Simulation summary

| Crystal | Space group | System | Theory | Remark | Result | experiment |
|---|---|---|---|---|---|---|
| Cr2W3 | P4/mmm | (110) facet, slab thickness = 8.6 Å | HSEsol | - | DOS near EF (about ±0.2 eV) 0.648 states/eV per atom | - |
| ZnPdAgCa2 | C2/c | - | r2SCAN+SOC | doubtful: it includes the strain energy of another functional's geometry | formation energy referenced to the Immm phases of Ca2Pd2Zn and Ca2Ag2Zn 8.92 meV per atom | - |
| YLaO2Te | I4mm | antimony at the tellurium position, site fraction 1/5 | hybrid DFT (HSE06) | doubtful: a hybrid seldom loses a moment, so this one has probably kept a false state from its start | calculated largest spacing between adjacent energy levels near the Fermi level 1.699 eV; calculated highest occupied to lowest unoccupied eigenvalue gap 0.000 eV; total spin magnetic moment of the cell 0.000 μ_B; largest on-site spin moment 0.000 μ_B | - |
| BaScCuSe3 | P21/m | Bi substituting for Se (next to 1 Cu and 2 Sc), 1 in 12 | DFT-PBEsol | - | energy of substitution 3.2 eV | - |
| Ga4NP2As | Cm | (010) surface, 7.4 Å film | r2SCAN+D4 | - | calculated minimum direct band gap 1.790 eV | - |
| In2PdCa | - | (001) film, approx. thickness 8 Å, Cd instead of the outermost In | vdW-DF-cx | - | WF 4.0 eV | - |
| Fe2Pd6Ag | C2/m | - | DFT (r2SCAN) | - | cell parameter a 8.781 Å; length of lattice vector b 3.975 Å; c lattice constant 8.174 Å; density 10.76 g/cm^3; mean distance to the closest neighbouring atom 2.606 Å; conventional unit cell angle β 111.8 degrees | - |
| C | R-3m | Se substituting for C (site 2 of 2), 1 in 52 | DFT (LDA) | - | calculated highest occupied to lowest unoccupied eigenvalue gap 0.063 eV | - |
| Cu2Ni2Ru | R-3m | (11-20) facet, slab thickness = 6.4 Å | DFT (r2SCAN) | doubtful | WF 4.4 eV | - |
| V5BGe3 | P63/mcm | - | hybrid DFT (HSE06) | - | DOS near EF (about ±0.4 eV) 0.469 states/eV per atom | - |
| Al8Ag7Ni | Pm-3m | - | EAM (force field) | doubtful: the cell is unstable against strain in DFT | stiffness matrix element C11 65.68 GPa; stiffness matrix element C12 82.66 GPa; stiffness matrix element C44 37.59 GPa | - |
| CoCdC2O6 | R-3 | chlorine at the oxygen position, site fraction 1/24 | HISS | doubtful | calculated largest spacing between adjacent energy levels near the Fermi level 2.693 eV | - |
| Al3Co20B6 | Fm-3m | - | DFT-PBEsol | - | DOS near EF (about ±0.4 eV) 1.086 states/eV per atom; spin polarisation of the electronic states near the Fermi level -42.55 %; largest on-site spin moment 1.140 μ_B | ordered moment = 0.6 μB (for Co, thermomagnetic measurement) |
| ZnPtSr | Pnma | palladium at the platinum position, site fraction 1/8 | DFT (r2SCAN) | - | cell parameter a 7.432 Å; length of lattice vector b 4.524 Å; c lattice constant 7.779 Å; average distance from the dopant site to its 4 nearest neighbors 2.704 Å; per-atom volume change ΔV/V0 0.246 % | - |
| Ga2Ru4ScHf5 | I4/mmm | - | DFT-PBEsol | - | longitudinal sound velocity vl (polycrystalline) 4.627 km s⁻¹; polycrystalline transverse sound velocity 2.405 km s⁻¹; Debye temperature from elastic constants 312.4 K | - |
| RhTa | - | (001) film, ~11 Å slab cut parallel to {0001} of the hexagonal parent structure, with Co occupying the outermost Rh sites | DFT (r2SCAN) | doubtful: this method may have relaxed the cell to another structure than the given one | DOS near EF (about ±0.2 eV) 0.884 states/eV per atom | - |